DFT results

compound, symmetry, system, method, calculated VBM–CBM gap [eV], experimental value
scheelite zirconium orthogermanate, -, (100) plane strained biaxially by -1.6%, LDA, 3.88, -
RuTa2, I4/mcm, -, HSEsol, 0.00, -
Sn2Si, C2/m, -, HISS+SOC, 0.00, -
ordered Hf0.25Ti0.75N, Pmm2, -, PBEsol+DMFT, 0.00, -
beryllium monoxide (BeO), P63/m, -, AK13, 9.37, "BeO (wurtzite, P63mc): band gap = 10.6 eV"
MgHg3Te4, Amm2, -, HSE06, 0.52, -
LiHfRhSn, F-43m, -, LDA, 1.37, -
AlBP2, R3m, at 1.5 GPa, HSE06, 1.24, -